Computed values

We ran GW (G0W0 from r²SCAN) on MoOBr4 [I4] (start: r²SCAN) and found that its calculated bandgap energy is 1.5 eV. When AgCuS [Cmcm] is calculated with r²SCAN, the calculated bandgap energy is 0.4 eV. When AgCuS (room-temperature orthorhombic (beta), Cmc21) is measured, the band gap is 0.9 eV (optical diffuse reflectance). We ran HSE06 on BaAg$_2$GeS$_4$ [I$\bar{4}$2m] and found that its calculated bandgap energy is 1.6 eV. In the lab, BaAg2GeS4 (I-42m) shows a band gap of 2.12 eV (tetragonal). We ran HSE06 on SrBeB$_2$C [Pnma] and found that its calculated bandgap energy is 0.1 eV. We ran HSE06 on Li2C2O4 [P21/c] and found that its calculated bandgap energy is 5.1 eV. We ran DD-r²SCANH on Li$_3$MgO(PO$_4$) [Pna2$_1$] and found that its calculated bandgap energy is 8.8 eV. When TlMo$_3$S$_3$ [P6$_3$/m] is calculated with HSE06, the calculated bandgap energy is 0.0 eV. When RbKGa3 [I4/mmm] is calculated with HSE06, the calculated bandgap energy is 0.6 eV. When Cs$_3$SbF$_6$ [I4] is calculated with HSE06, the calculated bandgap energy is 5.6 eV. When NiMn$_2$F$_6$ [R3] is calculated with r²SCAN+U, the calculated bandgap energy is 3.4 eV. We ran r²SCAN on Lu$_2$YPt$_2$ [P2$_1$/m] and found that its calculated bandgap energy is 0.0 eV. When CrTaV2O6 [R3] is calculated with HSE06, the calculated bandgap energy is 2.0 eV. We ran r²SCAN on Mn$_2$(BO$_3$)(CO$_3$) [P$\bar{1}$] and found that its calculated bandgap energy is 0.6 eV. We ran r²SCAN on LiPt$_4$Ga$_2$ [P4$_2$/mnm] and found that its calculated bandgap energy is 0.0 eV. When Y$_3$Mg$_2$Al$_9$ [Immm] is calculated with PBE, the calculated bandgap energy is 0.0 eV. When monoclinic BePdBr4 [C2/c] is calculated with HSE06+D3, the calculated bandgap energy is 2.4 eV. We ran HSE06 on CoSCl [P6$_3$mc] and found that its calculated bandgap energy is 2.5 eV. We ran GW (G0W0 from HSE06) on Rb$_2$LiNbS$_4$ [Fddd] (start: HSE06) and found that its calculated bandgap energy is 4.4 eV. When Ti$_3$B$_2$N$_2$ [R$\bar{3}$m] is calculated with PBE, the calculated bandgap energy is 0.0 eV. We ran HSE06 on LiBe(SO$_4$)F [P$\bar{1}$] and found that its calculated bandgap energy is 8.4 eV. We ran DD-RSH-CAM with spin-orbit coupling on vacancy-ordered double perovskite cesium tellurium bromide and found that its calculated bandgap energy is 3.3 eV. As measured, Cs2TeBr6 (Fm-3m) has an optical gap of 2.2 eV (optical). We ran r²SCAN on CsNaAu$_2$ [I$\bar{4}$2d] and found that its calculated bandgap energy is 1.7 eV. When RbYS$_2$ [R3m] is calculated with DD-r²SCANH with spin-orbit coupling, the calculated bandgap energy is 4.2 eV. As measured, RbYS2 (R-3m) has a band gap of 4.04 eV (doped, band edge in photoluminescence excitation). We ran r²SCAN on Pd$_6$In$_2$B [Fm$\bar{3}$m] and found that its calculated bandgap energy is 0.0 eV.